B1 vanadium monocarbide by SCAN => cell volume per atom 8.9 Å³/atom; vs experiment: volume 9.14 Å³/atom (diffraction)
orthorhombic Fe3PtNi8 (#47), +1.5% biaxial strain in the (100) plane by GGA-PBEsol => longest Ni bond length in the first coordination shell 2.605 Å, strain component in the direction normal to (100) -1.758 %
monoclinic HfSSe (#12), at 6 GPa by r2SCAN+rVV10 => calculated direct band gap 0.296 eV
orthorhombic YScAlN3 (#44), +3.6% biaxial strain in the (001) plane by GGA-PBE => calculated direct band gap 1.423 eV
orthorhombic sodium lanthanum titanate (#38), +1.2% biaxial strain in the (010) plane by SevenNet-0+D3(BJ) (machine-learned potential) => strain energy per atom 3.151 meV/atom, average in-plane stress (σ_xx + σ_yy)/2 (tensile > 0) 3.509 GPa
monoclinic GaAl2P3 (#9) by GGA-PBE => cell parameter a 6.744 Å, lattice parameter b 11.68 Å, c lattice constant 6.744 Å, density 2.873 g/cc, average nearest-neighbor distance 2.383 Å, interaxial angle β in the conventional cell 109.5 deg
thortveitite-type indium digermanate by GGA-PBEsol (remark: doubtful) => lowest optical phonon frequency at Γ (imaginary shown as negative) -65.89 1/cm
tetragonal CaPdCoP2 (#119) by PET-OMat-S (machine-learned potential) => bulk modulus B_0 110 GPa
In2GaAlO6 (Cm), +1.5% biaxial strain in the (001) plane by GGA-PBEsol => m_h* (harmonic average over directions) 2.622 m_0, strain energy per atom 3.331 meV/atom, average in-plane stress (σ_xx + σ_yy)/2 (tensile > 0) 3.231 GPa
rhombohedral ordered Mg0.5Zn0.5O (#160) by GGA-PBE => cell parameter a 3.270 Å, c lattice constant 15.91 Å, density 4.114 g/cc, average nearest-neighbor distance 1.991 Å, shortest center-to-vertex distance in the Mg coordination polyhedron 1.985 Å, longest Mg bond length in the first coordination shell 1.992 Å
rhombohedral ordered MnSi0.25Ge0.75 (#146) by GGA-PBE => cell volume per atom 13.0 Å³/atom
orthorhombic ordered Hf0.25Zr0.5Ti0.25Si2 (#38) by GGA-PBEsol => density of states N(E) averaged over approximately E_F ± 0.4 eV 0.273 states/eV per atom
trigonal GeSi5C6 (#156), -4.5% biaxial strain in the (0001) plane by GGA-PBE => calculated direct band gap 2.941 eV
trigonal InGa2BN4 (#156) by r²SCAN => cell volume per atom 11.1 Å³/atom
cubic ordered Ge0.125Si0.875 (#215), -3.6% biaxial strain in the (001) plane by DFT-LDA => lowest optical phonon frequency at Γ (imaginary shown as negative) 64.50 1/cm
ErHfC4 (Pmmm) by GGA-PBEsol => enthalpy of formation 0.14 eV/atom